[r2SCAN] TiInB in P-3m1, No. 164: formation energy = -0.65 eV/atom
[HSE06] W7PoO24 in P1, No. 1: calculated band gap with spin-orbit coupling = 1.84 eV, density = 7.15 g/cm³, energy above competing phases = 71 meV/atom
[r2SCAN] TbLu3Fe4Si8 in Pmm2, (001) surface: surface energy = 1.43 J/m2
[r2SCAN+rVV10] Cs2PdSb2(010) slab in Cmcm, No. 63: semilocal ionisation energy = 2.50 eV, semilocal electron affinity = 1.56 eV
[r2SCAN] Ti2V2GaAlC2 in P-6m2, No. 187, point defect v_{C}[0]: change of the net moment by a vacancy = 1.9 μB
[r2SCAN] Li2CaMo6Se8(010) slab in P1, No. 1: surface energy = 0.37 J/m2
[PBEsol ΔSCF, scaled to measurement] trigonal YOF: estimated energy of Ce³⁺'s lowest 4f-5d absorption = 3.44 eV
[r2SCAN+rVV10] W3Te2Se4 in Cmcm, No. 63: volume = 22.5 Å³/atom
[r2SCAN] LaTi3NbN5 in Pmmn: shear modulus = 120 GPa, Young's modulus = 308 GPa
[r2SCAN] LaY2IrN in Cmcm, No. 63: volume = 21.6 Å³/atom
[HSE06] Sr2WO5 in Pnma: volume = 13.7 Å³/atom
[r2SCAN] Ta3OsSi3 in Cmcm, No. 63: magnetic moment = 0.00 μB/atom
[HSE06] LiAgZn4Al2O8 in Pm, No. 6: calculated least direct gap = 2.94 eV, calculated band gap with spin-orbit coupling = 2.61 eV
[r2SCAN] BaCu2O4 in I41/a, No. 88: bulk modulus = 115 GPa
[RPBE] La2PbBi(010) slab in Cmcm, No. 63: adsorption energy of N by RPBE = -0.84 eV
[HSE06+D3] CuSO3F in Pbca: formation energy = -1.22 eV/atom
[r2SCANh] YCuO2 in P21/m, No. 11: volume = 15.4 Å³/atom
[r2SCAN] CuGaSi2P4 in I-42m: electronic permittivity by r2SCAN = 11.13
[r2SCAN] Ta2Co2GeSi(100) slab in I-42d, No. 122, non-spin-polarized (remark: may be polar): surface energy = 2.97 J/m2
[HSE06] Ba4Mo3Se7 in Fm-3m, No. 225: calculated band gap = 1.49 eV
[r2SCAN+U] double perovskite Ba2MnMoO6 in Fm-3m: density = 6.28 g/cm³, energy above competing phases = -37 meV/atom
[r2SCAN] MnTi2O4 in Pnnm, (100) surface: surface energy = 1.29 J/m2
[r2SCAN+rVV10] SnGe4Si(001) slab in P42/n, No. 86: surface energy = 0.96 J/m2
[learned potential, on a structure that it relaxed and DFT didn't] Ba4InAs3Te(110) slab in Cmmm, No. 65: adsorption energy of O by a learned potential, on a structure that it relaxed and DFT didn't = -0.13 eV, adsorption energy of S by a learned potential, on a structure that it relaxed and DFT didn't = -1.29 eV, adsorption energy of O less that of S by a learned potential, on a structure that it relaxed and DFT didn't = 1.15 eV